Formula; Space group; Case; experiment; Theory; Calculated energy band gap [eV]
monoclinic ZnCdSSe; Cm; under biaxial strain of -1% in the (001) plane; Cd0.5Zn0.5S0.5Se0.5 (wurtzite, P63mc): band gap = 2.45 eV (film, 300 K, optical transmission); HSE06; 2.1
monoclinic Cs2SrMg2S4; C2/m; under biaxial strain of +0.8% in the (001) plane; -; PBEsol+D3(BJ); 2.8